Calculated properties

We ran DFT (LDA) on Pb₄SeSnTe₄ [R3m] and found that its mean atomic volume is 30.7 Å^3/atom.

We ran PET-OMat-S (machine-learned potential) on B₄Fe₃Ni [Pm] (biaxial ε_∥ = +2.4%, (010) plane) and found that its mean atomic volume is 8.1 Å^3/atom.

When B₈BaMg [Pmn2₁] is calculated with MACE-MPA-0 (machine-learned potential), the mean atomic volume is 10.8 Å^3/atom.

When O₃ScTi [Pm3̄m] (under 4 GPa) is calculated with SevenNet-l3i5 (machine-learned potential), the mean atomic volume is 11.2 Å^3/atom.

When HfNbO₆PbSr [F4̄3m] is calculated with MACE-MPA-0 (machine-learned potential), the mean atomic volume is 14.1 Å^3/atom.

We ran DFT-PBE on MgSSeSn [Pmm2] and found that its mean atomic volume is 24.5 Å^3/atom.

When CuNd₂O₄ [I4/mmm] (biaxial ε_∥ = +0.75%, (001) plane) is calculated with DFT-r2SCAN, the mean atomic volume is 13.3 Å^3/atom. When unstrained CuNd2O4 (I4/mmm) is measured, the volume is 13.53 Å³/atom (diffraction).

When NbS₂Se₂Sn [P2/m] (biaxial ε_∥ = -1.6%, (100) plane) is calculated with PBE+D3(BJ), the mean atomic volume is 22.1 Å^3/atom.

We ran DFT-PBE on B2 CuTi (starting from the CsCl-type structure) and found that its mean atomic volume is 14.5 Å^3/atom. Experimentally, CuTi (P4/mmm) has a volume of 14.08 Å³/atom (diffraction).

When Al2TeSe [P63mc] is calculated with PET-OMAD-S+D3(BJ) (machine-learned potential), the mean atomic volume is 26.1 Å^3/atom.

When NbP₂Ta [Pm] is calculated with DFT-r2SCAN, the mean atomic volume is 17.9 Å^3/atom.

When CTaZr [P3m1] is calculated with DFT-PBEsol, the mean atomic volume is 14.9 Å^3/atom.